Fe5Co3 in No. 229 by PBEsol -> net magnetic moment μ 2.27 μB per atom
tetradymite-type Sb2SeTe2 by M08-SO -> calculated largest gap near E_F 2.291 eV, calculated energy separation between the highest filled and lowest empty states 2.291 eV; vs measured: band gap = 0.34 eV (296 K, optical transmission)
TaPd2Zn in No. 123, (110) surface plane, film thickness 8.0 Å by LDA -> mean density of states in a window of roughly ±0.2 eV centred on E_F 0.689 states/eV per atom
FeRh2Pt in No. 119, (100) surface plane, film thickness 3.8 Å by vdW-DF2 -> work function φ 5.39 eV
CoNi5 in No. 123, (101) surface plane, film thickness 11.9 Å by PBEsol -> surface energy σ 2.72 J m⁻²
NaO4I in C2/c by PBEsol (remark: doubtful: it relaxed to a cell whose proportions differ from the given one's by over 8%) -> volume per atom 13.9 Å3/atom; vs measured: NaO4I (I41/a): volume = 14.18 Å³/atom (diffraction)
K2Bi8Se13 in P-1 by HSE06 -> calculated largest gap near E_F 1.352 eV, calculated energy separation between the highest filled and lowest empty states 1.352 eV; vs measured: K2Bi8Se13 (phase not stated): band gap = 0.76 eV
RhPt in No. 141, (110) surface plane, film thickness 8.2 Å by HSE12s (remark: doubtful: it includes the strain energy of another functional's geometry) -> surface energy σ 2.27 J m⁻²
MoTe2 in P63mc, sheet, 2 layers by LDA -> cleavage energy 0.22 J m⁻²
Ni4Al2Si5Ge in P1 by r²SCAN -> formation energy -0.39 eV/atom
ordered Hf0.5Zr0.5S1.5Se0.5 in No. 12, 2D form, 2 ML by HSE06+D3 -> ionisation energy 6.59 eV
LaYInGa in No. 99, (110) surface plane, film thickness 10.4 Å by HSE06 (remark: doubtful: it includes the strain energy of another functional's geometry) -> surface energy σ 0.93 J m⁻²
Cs3CdBr5 in No. 140, substitutional zinc on the cadmium site, sublattice concentration 1/4 by r²SCAN -> calculated largest gap near E_F 3.788 eV, calculated energy separation between the highest filled and lowest empty states 3.788 eV
K2NaScF6, slab model of the (100) surface, ≈12 Å thick, F → Cl substitution at the outermost F sites by HISS -> calculated direct gap E_g,dir 6.484 eV
ordered Cd0.8Hg0.2S0.8Se0.2 in No. 44, (100) surface plane, film thickness 8.3 Å by PBEsol -> surface energy σ 0.37 J m⁻²
Ta6Nb5 in No. 12, (100) surface plane, film thickness 11.7 Å by r²SCAN -> mean density of states in a window of roughly ±0.2 eV centred on E_F 1.220 states/eV per atom
Ru3CuAl6 in No. 38, (010) surface plane, film thickness 8.7 Å by TM (remark: doubtful: it includes the strain energy of another functional's geometry) -> surface energy σ 2.02 J m⁻²
MgZnSnO4 in No. 8, neutral tin vacancy (4-fold site), 28-atom simulation cell by r2SCAN50 (remark: doubtful) -> calculated largest gap near E_F 1.054 eV, calculated energy separation between the highest filled and lowest empty states 0.000 eV
LaScNiP2 in No. 186, (10-10) surface plane, film thickness 6.9 Å by r2SCAN+rVV10 -> work function φ 3.34 eV
ZrPtPd2 in No. 63, (001) surface plane, film thickness 4.6 Å by r²SCAN -> surface energy σ 1.73 J m⁻²
beta-KBH4, (001) surface plane, film thickness 13.0 Å by MACE-MPA-0 (machine-learned potential) -> surface energy σ 0.20 J m⁻²
La5Pd5Zn2 in No. 12, neutral palladium on the zinc site, 36-atom simulation cell by r²SCAN -> mean radial displacement of the defect's first coordination shell (positive outward) 0.164 Å, largest host-atom relaxation distance 0.375 Å
Sr3Ag8In3 in No. 12, neutral indium vacancy (next to 6 Ag and 2 In), 28-atom simulation cell by PBEsol -> mean density of states in a window of roughly ±0.4 eV centred on E_F 0.434 states/eV per atom
EuPdP in No. 194, (11-20) surface plane, film thickness 4.1 Å by PBEsol -> net magnetic moment μ 2.13 μB per atom